DFT (PBEsol) run on ordered Mg0.25Cd0.25Zn0.5O in P3m1 finished: volume = 12.9 Å³ per atom
PET-OMAD-S (machine-learned potential) run on Au2CuInBi in P3m1 finished: volume = 20.4 Å³ per atom
DFT (LDA) run on ordered GeS0.5Se0.5 in P4/mmm finished: volume = 20.5 Å³ per atom
PET-OMat-S (machine-learned potential) run on AlB3N2P2 in R3m, at 9 GPa finished: volume = 9.6 Å³ per atom
r²SCAN+D3(BJ) run on ordered Cd0.5Zn0.5SnO2 in Imm2, at 6 GPa finished: volume = 14.5 Å³ per atom
PET-OMat-S (machine-learned potential) run on B1 GaAs finished: volume = 19.6 Å³ per atom; vs experiment: GaAs (F-43m): volume 22.59 Å³/atom (diffraction)
PET-OMat-S (machine-learned potential) run on CoNi3Ge2Si2 in Pm, +3% uniaxial strain along [010] finished: volume = 12.8 Å³ per atom
CHGNet 0.3.0 (machine-learned potential) run on ordered PbHf0.5Ti0.5O3 in I4mm finished: volume = 13.8 Å³ per atom
PBEsol+U run on La2FeAlO6 in Fm-3m, at 2.5 GPa finished: volume = 11.2 Å³ per atom
DFT (r2SCAN) run on NaCuHg in P-6m2 finished: volume = 20.6 Å³ per atom
DFT (PBE) run on Ag2Ni3Sn2 in C2/m, +1.5% uniaxial strain along [010] finished: volume = 17.7 Å³ per atom
GFN1-xTB (tight binding) run on Al3PAs2 in Imm2, +2% uniaxial strain along [100] finished: volume = 21.7 Å³ per atom
PBE+D4 run on Ba2H3NO6 in P-62m, +2% uniaxial strain along [0001] finished: volume = 13.8 Å³ per atom; vs experiment: unstrained Ba2H3NO6 (P-62m): volume 13.09 Å³/atom (150 K, diffraction)
PBE+U run on Eu4Sc7Ru4 in Fm-3m finished: volume = 22.6 Å³ per atom
DFT (PBEsol) run on TiNbCu3 in I4mm finished: volume = 13.7 Å³ per atom
PBE+D3 run on Bi2TeI in R-3m, -3.6% biaxial strain in the (0001) plane finished: volume = 37.6 Å³ per atom